## Mg5SSeTe3 (space group R3m), +1.6% uniaxial strain along [0001]
r2SCAN meta-GGA results
average volume per atom: 30.0 A^3/atom

## Si2Te3S (space group Cm)
optPBE-vdW results
average volume per atom: 34.7 A^3/atom

## Cu7Si (space group Fm-3m)
r2SCAN meta-GGA results
average volume per atom: 11.5 A^3/atom

## LaYTl2S4 (space group P2/m)
BEEF-vdW results
average volume per atom: 28.7 A^3/atom

## HfScTa4 (space group F-43m)
DFT (PBEsol) results
average volume per atom: 19.7 A^3/atom

## antiperovskite Ti3InN
r²SCAN+D3(BJ)-ATM+SOC results
average volume per atom: 14.5 A^3/atom

## Hg4SnPb3S4 (space group P3m1)
HSE06 hybrid DFT results
remark: doubtful: it relaxed to a cell whose proportions differ from the given one's by over 8%
average volume per atom: 30.1 A^3/atom

## 8H-silicon carbide (space group P63mc), +3% [0001] uniaxial strain
r2SCAN meta-GGA results
average volume per atom: 10.6 A^3/atom
experimental value: unstrained SiC (8-layer polytype, P63mc): volume = 10.34 Å³/atom (diffraction)